Calculated properties

formula & symmetry & system & method & remark & calculated electronic band gap [eV] & experimental value \\
\hline
Pd$_4$HfLu$_3$ & Cm, #8 & - & r2SCAN & - & 0.0 & - \\
LiI & P$\bar{3}$m1, #164 & +1% uniaxial strain along [1-100] & HSE06+D3 & - & 5.2 & unstrained LiI (NaCl structure, Fm-3m): band gap = 6.1 eV \\
A-Gd$_2$O$_3$ & - & +2.25% shear strain between [1-100] and [0001] & DD-r²SCANH & doubtful: the k-points may have missed a band edge, or a crossing of bands & 6.1 & unstrained Gd2O3 (Ia-3): band gap = 5.3 eV (approximate) \\
TlLiNa$_2$I$_4$ & Cmmm, #65 & -0.5% biaxial strain in the (010) plane & HSE06 & - & 3.5 & - \\
BiNbO4 & C2 & - & HSE06 & - & 3.8 & BiNbO4 (Pnna): optical gap = 3.08 eV (at an unstated temperature, by diffuse reflectance, on a polycrystal) \\
LiKB$_2$O$_4$ & I$\bar{4}$, #82 & - & HSE06 & - & 7.7 & - \\
Zr$_2$MgC & R$\bar{3}$m, #166 & - & HSEsol & - & 0.0 & - \\
AuAsS & Pnma, #62 & on the lattice of CuAsS & vdW-DF-cx & - & 0.0 & - \\
WScB$_2$ & Amm2, #38 & - & HSE06 & - & 0.0 & - \\
Cs3AuI2 & Immm & - & MN15 & - & 4.7 & - \\
Al$_2$Ga$_2$PN$_3$ & R3m, #160 & - & HSE06 & - & 0.0 & - \\
CdSe & P4$_2$/mnm, #136 & - & r2SCAN & - & 1.2 & CdSe (P63mc): band gap = 1.7 eV (bulk) \\
RuZrLiSb & F$\bar{4}$3m, #216 & - & HSE06 & - & 1.9 & - \\
wurtzite-derived BeSiN$_2$ & - & - & BLYP & - & 5.5 & - \\
D019 AlTi$_3$ & - & - & LDA & - & 0.0 & band gap = 0 eV (metallic, no gap) \\
KCu4S3 & P4/mmm & - & WC & - & 0.0 & band gap = 0 eV (metallic, no gap) \\
BeRb$_4$As$_2$ & R$\bar{3}$m, #166 & on the lattice of Cs4BeAs2 & DD-PBE0+SOC & - & 1.6 & - \\
SnSi$_3$Ge$_6$ & Cm, #8 & +3.38% shear strain between [010] and [100] & HSE06 & - & 0.8 & - \\
Li3Lu2ScPt3Sn3 & Imm2 & - & PBE0-1/3+SOC & - & 1.9 & - \\
21R-SiC & - & +2.4% uniaxial strain along [1-100] & r2SCAN & - & 2.0 & unstrained SiC (21R, R3m): band gap = 2.86 eV (exciton energy gap, at 4.2 or 6 K) \\
Zn$_3$MgTe$_2$SSe & Amm2, #38 & - & DD-r²SCANH+SOC & - & 2.2 & - \\
TaYN$_2$O & Pmc2$_1$, #26 & - & DD-RSH-CAM & - & 2.7 & TaYN2O (alloy, Pnma): band gap = 2.1 eV (diffuse reflectance) \\
ZnBeS$_2$ & P$\bar{4}$m2, #115 & at 3 GPa & GW (G₀W₀@PBE) & - & 4.2 & - \\
VTaCN & P6$_3$mc, #186 & - & AM05 & - & 0.0 & - \\